Computed values

With PET-OMat-S (machine-learned potential), we obtain for tetragonal Pt2RhTa3 (P4/mmm, No. 123) a bulk modulus K of 228 GPa.
With DFT-PBEsol, we obtain for cubic Cu4YLi (F-43m, No. 216) (remark: without LO-TO splitting) a highest optical phonon frequency at Γ of 329 cm^-1.
Calculations on trigonal LuY2ScO6 (P3m1, No. 156) with HSE06+BSE (remark: doubtful) yield a binding energy E_b of the lowest-energy direct exciton of 0.695 eV, a spectral position of the lowest-energy bright exciton of 5.197 eV and a refractive index n at 589 nm with electron-hole interaction of 2.164.
Calculations on monoclinic Zr3N4 (C2/m, No. 12) with DFT (LDA) yield a volume of 13 Å^3/atom. When Zr3N4 (I-43d) is measured, the volume is 10.94 Å³/atom (diffraction).
With DFT-HSE06, we obtain for monoclinic HgZn2CdSeTe3 (Cm, No. 8) ((001) in-plane biaxial strain of +1%) a calculated electronic band gap of 1.1 eV.
Calculations on monoclinic Sn2Li2KCsS4 (Cm, No. 8) with MACE-MPA-0 (machine-learned potential) yield an enthalpy of formation of -1.0 eV per atom.
With GW (G0W0 from r2SCAN), we obtain for tetragonal ordered Sn0.25Si0.75 (P-4m2, No. 115) (+1.5% uniaxial strain parallel to [100]) a calculated E_g (direct) of 0.887 eV.
With DFT-HSE06, we obtain for rhombohedral PtTi2N (R-3m, No. 166) a calculated electronic band gap of 0.0 eV.
Calculations on rhombohedral FeInLa2O6 (R-3, No. 148) (in the La2GaFeO6 lattice) with DFT-r2SCAN yield an average nearest-neighbor distance of 2.036 Å and a ⟨d_NN⟩ (In site, 6-fold coordination) of 2.075 Å.
Calculations on In6P2As3Sb (P-4m2) with DFT-HSE06 yield a calculated electronic band gap of 0.4 eV.
Calculations on In2GaAs3 (I-4m2) with DFT-r2SCAN yield a volume of 27 Å^3/atom.
Calculations on tetragonal SnTi3 (I4/mmm, No. 139) with SOGGA yield a volume of 17 Å^3/atom.
With DFT-PBEsol, we obtain for orthorhombic Sr2GeSe4 (Ama2, No. 40) ((001) in-plane biaxial strain of -2.25%, no out-of-plane cell relaxation) (remark: without LO-TO splitting) a highest optical phonon frequency at Γ of 282 cm^-1.
Calculations on MgZn5S4Se2 (P3m1) (-2% biaxial strain in the (0001) plane) with DFT-PBEsol yield a volume of 20 Å^3/atom.
With DFT-HSE06, we obtain for trigonal Ga2NAs (P3m1, No. 156) ((11-20) in-plane biaxial strain of +1.5%) an elastic strain energy of 3.671 meV atom⁻¹ and an average in-plane stress (σ_xx + σ_yy)/2 (tensile > 0) of 2.732 GPa.
Calculations on cubic AlAgPtW (F-43m, No. 216) with DFT-HSE06 yield a volume of 15 Å^3/atom.
Calculations on BaCuO2 (Cmcm) with DFT (LDA) (remark: doubtful: it includes the strain energy of another functional's geometry) yield an enthalpy of formation of -1.9 eV per atom.
With DFT-PBEsol, we obtain for cubic Ga2Sc6O (Fm-3m, No. 225) a N(E) within ~0.2 eV of E_F of 0.971 states/eV per atom, a G_VRH of 48.60 GPa, a Young's modulus (Voigt–Reuss–Hill average) of 122.9 GPa, a single-crystal elastic constant C11 of 138.5 GPa, a single-crystal elastic constant C12 of 61.13 GPa and a single-crystal elastic constant C44 of 56.63 GPa.
With DFT-r2SCAN, we obtain for rhombohedral Ga3Cs3SbAs2H3 (R3, No. 146) an effective mass of electrons of 0.09 mₑ.
Calculations on CdSn2Se3 (P-3m1) with MACE-MPA-0 (machine-learned potential) yield a bulk modulus K of 50 GPa.
With GW (G0W0 from PBE), we obtain for CaY2SnO6 (R3) (+3% biaxial strain in the (10-10) plane) a calculated electronic band gap of 5.0 eV.
Calculations on monoclinic Sr2Ba2AsSbBr2 (P2/m, No. 10) with DD-RSH-CAM yield a calculated electronic band gap of 2.0 eV.
With DFT-HSE06, we obtain for tetragonal YLa2Al (I-4m2, No. 119) an avg. Fermi velocity v_F of 3.225 10⁵ m/s.
With DFT-PBEsol, we obtain for NiCu3 (Pmmm) a N(E) within ~0.2 eV of E_F of 0.515 states/eV per atom, an avg. Fermi velocity v_F of 4.798 10⁵ m/s, a G_VRH of 65.05 GPa, a Young's modulus (Voigt–Reuss–Hill average) of 174.3 GPa, a polycrystalline Poisson's ratio ν (Hill average) of 0.340 and a polycrystalline P-wave velocity of 5.351 km/s.
With rev-vdW-DF2, we obtain for BaInN (P4/nmm) a N(E) within ~0.4 eV of E_F of 0.235 states/eV per atom.
With DFT-r2SCAN, we obtain for rhombohedral InGa4AsBi4 (R3m, No. 160) (remark: without LO-TO splitting) a highest optical phonon frequency at Γ of 232 cm^-1.
Calculations on tetragonal InAgAu2 (P4/mmm, No. 123) with DFT (LDA) yield a calculated electronic band gap of 0.0 eV.
With r2SCAN50, we obtain for tetragonal GaLiSe2 (P-4m2, No. 115) a calculated electronic band gap of 5.0 eV. In experiments on GaLiSe2 (Pna21), the band gap is 3.34 eV (single crystal, 298 K).
With r2SCAN+D3(BJ), we obtain for hexagonal KBrF2 (P6_3/mmc, No. 194) a lowest optical-branch frequency at the BZ center (negative for an imaginary mode) of -27.86 cm^-1, a direction-averaged optical dielectric constant of 2.178, a long-wavelength index of refraction (isotropic average) of 1.476 and a n_e − n_o of 0.223.
Calculations on 211 MAX phase AlV2C ((10-10) in-plane biaxial strain of -1%) with DFT-HSE06 yield a N(E) within ~0.2 eV of E_F of 0.416 states/eV per atom, an elastic strain energy of 3.218 meV atom⁻¹ and an average in-plane stress (σ_xx + σ_yy)/2 (tensile > 0) of -4.396 GPa.
With DFT-r2SCAN, we obtain for monoclinic ordered InP0.8Sb0.2 (Cm, No. 8) (+1% uniaxial strain parallel to [100]) a volume of 28 Å^3/atom.
Calculations on monoclinic InK4I3Br2 (C2/m, No. 12) with SCAN0 (remark: doubtful: it includes the strain energy of another functional's geometry) yield a ΔH_mix relative to K4InBr5 (I4/m) and K4InI5 (I4/m) of 8.557 meV atom⁻¹.